Computed values

Crystal, Space group, System, Theory, Remark, Calculated smallest valence-to-conduction band separation at the same k-point [eV], observed
SeCl4, C2/c, -, vdW-DF2, -, 2.57, -
Ca4PrO(BO3)3, Cm, -, revPBE, 4f levels left out, 4.39, -
calcium aluminum silicon nitride, Cc, on the r2SCAN structure, G0W0@r2SCAN, -, 5.66, "CaAlSiN3 (Cmc21): optical gap 5.3 eV (powder, absorption edge, approximate, diffuse reflection)"
anglesite (plumbous sulfate), Pnma, -, HSE06+D3, D3 may have made this false, 5.79, -
indium sesquitelluride, Imm2, on the r2SCAN+rVV10 structure, G0W0@HSE06, -, 1.30, In2Te3 (F-43m): smallest direct gap 1.14 eV (298 K)
caesium tetrachloromercurate, Pnma, -, HSE06+D3, -, 4.34, -
otavite (CdCO3), R-3c, -, BLYP, -, 3.43, -
α-potassium acid fluoride, -, -, HSE06+D3, -, 9.43, -
indium trifluoride, R-3c, on the r2SCAN structure, DD-r2SCANH with spin-orbit coupling, -, 9.85, band gap 8.2 eV
Cs3Nb2AsSe11, Cc, -, PBE0, -, 2.79, -
Ba5(BO3)3F, Pnma, on the r2SCAN structure, LAK, -, 4.52, "optical gap 5.42 eV (orthorhombic, Sr5(BO3)3F type, single crystal, 80 K, optical absorption)"
tetragonal terbium(III) phosphate, -, -, vdW-DF2, 4f levels left out, 5.55, -